Compound & Space group & System & Theory & Result & measured \\
\hline
Bi2SbScTe6 & Pm & - & hybrid DFT (HSE06) & calculated lowest direct bandgap 1.183 eV & - \\
Se & C2221 & +1% uniaxial strain along [100] & evGW0@r2SCAN & calculated lowest direct bandgap 2.275 eV & unstrained Se (P3221): smallest direct gap 1.95 eV (at an unstated temperature) \\
CaAu2GeS2Se2 & C2 & - & DFT (r2SCAN) & calculated lowest direct bandgap 1.619 eV & - \\
BiBr4Te2 & P-1 & - & MN12-SX & calculated lowest direct bandgap 1.671 eV & - \\
HgSe3Te3Zn5 & P3m1 & - & MN12-SX & calculated lowest direct bandgap 1.212 eV & - \\
CaS2C2O6F6 & R-3 & - & GW (G0W0@HSE06) & calculated lowest direct bandgap 10.86 eV & - \\
Sn2HfF8 & C2/m & -0.75% biaxial strain in the (001) plane & evGW0@r2SCAN & calculated lowest direct bandgap 6.808 eV & - \\
chalcopyrite CdP2Sn & I-42d & +1.8% shear strain between [110] and [001] & hybrid DFT (HSE06) & calculated lowest direct bandgap 1.177 eV; hole effective mass (harmonic mean over directions) 0.186 mₑ; strain energy 1.142 meV atom⁻¹; τ 0.798 GPa & unstrained CdP2Sn (chalcopyrite, I-42d): band gap 1.17 eV \\
scheelite-type ScVO4 & I41/a & - & DSH & calculated lowest direct bandgap 4.957 eV & ScVO4 (I41/amd): optical gap 3.49 eV (77 K, lowest band of the luminescence excitation spectrum) \\
CdAlInS2Te2 & C2 & - & AM05 & calculated lowest direct bandgap 1.147 eV & - \\
C2H8ClNOGe & P-1 & at 3 GPa & rVV10 & calculated lowest direct bandgap 3.822 eV & - \\
Cl4H2Sn2 & P21/c & at 1 GPa & r2SCAN+rVV10 & calculated lowest direct bandgap 3.588 eV & - \\
BaCu2Se4Si & I222 & +1.6% uniaxial strain along [100], other dimensions held & hybrid DFT (HSE06) & calculated lowest direct bandgap 1.777 eV; strain energy 1.343 meV atom⁻¹; axial stress under uniaxial loading (tensile positive) 1.454 GPa & unstrained BaCu2Se4Si (P3221): band gap 2.62 eV (powder) \\
GeMg2Se4 & Fd-3m & - & hybrid DFT (HSE06) & calculated lowest direct bandgap 0.185 eV & GeMg2Se4 (orthorhombic, Pnma): band gap 2.02 eV (single crystal) \\
CdCl6Na2Sn & R3 & - & evGW0@r2SCAN & calculated lowest direct bandgap 5.192 eV & - \\
SrO2 & Pnma & +1.5% biaxial strain in the (010) plane & DD-r2SCANH & calculated lowest direct bandgap 6.693 eV & - \\
Al2Ca2Se3Te2 & P-3m1 & - & PBEsol+D3(BJ) & calculated lowest direct bandgap 1.633 eV & - \\
C2H6Br2SSe & P21/c & at 1.5 GPa & GW (G0W0@r2SCAN) & calculated lowest direct bandgap 4.092 eV & - \\
AgAlMg2Te4 & I-42m & -1.5% biaxial strain in the (100) plane, other dimensions held & GW (G0W0@HSE06) & calculated lowest direct bandgap 3.279 eV & - \\
C8H8N4O2 & P21/c & at 0.5 GPa & SG4 & calculated lowest direct bandgap 4.422 eV & - \\
Al4Ga2P3Sb3 & P-4m2 & - & N12-SX & calculated lowest direct bandgap 1.239 eV & - \\
S6SnTiZr & R3 & - & hybrid DFT (HSE06) & calculated lowest direct bandgap 1.742 eV & - \\
Bi2OS2 & P4/nmm & - & HSE06+D3 & calculated lowest direct bandgap 1.277 eV & band gap 0.99 eV (tetragonal layered, CeOBiS2 type, powder, diffuse reflectance) \\
Br2H2Sn & C2/c & - & r2SCANh & calculated lowest direct bandgap 4.697 eV & - \\